RbIO3 (space group #31) by r2SCANh -> theoretical energy gap 3.75 eV [measured: RbIO3 (R3m): optical gap = 4.0 eV (at an unstated temperature)]
CoFe2 (space group #65) by vdW-DF2 -> theoretical energy gap 0.00 eV
CdMgTe2 (space group #26) by PBEsol -> theoretical energy gap 1.48 eV
Bi2HgInSb2 (space group #6) by HSE12 -> theoretical energy gap 0.00 eV
Mn2N (space group #194) by PBEsol+DMFT -> theoretical energy gap 0.00 eV
In5AlAs2Sb4 (space group P3m1), -2% biaxial strain in the (0001) plane by LDA -> theoretical energy gap 0.00 eV
Cd3ZnBa (space group #107) by r²SCAN -> theoretical energy gap 0.00 eV
Mg2SeS (space group #115), SL with (m, n) = (2, 2) by B1WC -> theoretical energy gap 3.82 eV
zircon-type CrCaO4, external pressure of 2.5 GPa by revTPSS -> theoretical energy gap 2.31 eV
Al3NiAu2Ti2Hf (space group #38) by HSE06 -> theoretical energy gap 0.00 eV
Al7Zr4B (space group #187) by HSE06 -> theoretical energy gap 0.00 eV
VCu3Se3Te (space group #160), using the Cu3NbSe3Te cell parameters by OFR2 -> theoretical energy gap 0.79 eV
VK2I3F (space group #71) by HSE06 -> theoretical energy gap 2.81 eV
CdCu2GeSe3Te (space group #8) by r2SCANh -> theoretical energy gap 0.68 eV
Zn2STe (space group #156), +1.5% uniaxial strain parallel to [0001] by GLLB-SC -> theoretical energy gap 0.73 eV [measured: unstrained ZnS0.5Te0.5 (alloy): band gap = 2.36 eV]
InSb (space group #136) by PBEsol -> theoretical energy gap 0.00 eV [measured: InSb (ZnS type, F-43m): band gap = 0.17 eV (298 K)]
RuNbTi (space group #107) by r²SCAN -> theoretical energy gap 0.00 eV
Cd6Te4SSe (space group #8) by r2SCAN50 -> theoretical energy gap 3.78 eV
LiGaTe2 (space group P-4m2) by HSE06 -> theoretical energy gap 1.48 eV [measured: LiGaTe2 (I-42d): band gap = 2.41 eV]
YN (space group #194) by LDA -> theoretical energy gap 0.55 eV [measured: YN (Fm-3m): band gap = 1.5 eV]
Zr4Te3Se (space group #107) by vdW-DF3-opt1 -> theoretical energy gap 0.00 eV
GaCdInF6 (space group #149), ε_biax = +2.4% in the (0001) plane by PBEsol -> theoretical energy gap 2.37 eV
CuC2N3 (space group Cmcm) by HSE06+D3 -> theoretical energy gap 3.87 eV
Li4Rb2KCsTe4 (space group #107), ε_biax = +1.5% in the (001) plane by DD-PBE0 -> theoretical energy gap 3.68 eV
InSiTe3 (space group #162), ε_biax = +2.4% in the (0001) plane, all other strains zero by rVV10 -> theoretical energy gap 0.00 eV
lonsdaleite-type Sn, ε_biax = -0.5% in the (0001) plane by vdW-DF2 -> theoretical energy gap 0.00 eV [measured: unstrained Sn (α): band gap = 0.0 eV (300 K, direct)]
AlNaAsH (space group #186) by PBEsol+D3(BJ)-ATM -> theoretical energy gap 1.86 eV
GaAs (space group #107) by r²SCAN -> theoretical energy gap 0.00 eV [measured: GaAs (F-43m): band gap = 1.43 eV (bulk)]
Sn3SSe5 (space group #146) by RS-DDH -> theoretical energy gap 1.43 eV [measured: Sn3SSe5 (alloy, P-3m1): optical gap = 1.41 eV (300 K, piezoreflectance)]
TaVSi2SbP (space group P4mm) by HISS -> theoretical energy gap 0.00 eV
Ga3InN4 (space group #160), shear strain of +0.75% between the [1-100] and [11-20] directions by GW (G0W0 from r2SCAN) -> theoretical energy gap 1.63 eV [measured: Ga3InN4 (alloy, P63mc): band gap = 2.55 eV (film, 105 nm, 295 K, optical transmission)]
AgLaMgP2 (space group #156), using the MgLaAuP2 cell parameters by HSE06 -> theoretical energy gap 1.23 eV